Calculated properties

| Formula | Symmetry | Method | Volume [Å³/atom] | lab value |
|---|---|---|---|---|
| Au₂Sn | Fm-3m | PET-OMat-S (machine-learned potential) | 22.9 | - |
| NiSc | Pm-3m | PET-OMAD-S (machine-learned potential) | 15.2 | volume 15.94 Å³/atom (diffraction) |
| AlLuO₈Ta₂ | P2 | MACE-MPA-0 (machine-learned potential) | 11.6 | - |
| ordered Ga₀.₂₅Al₀.₇₅As | P-43m | PBEsol | 22.9 | - |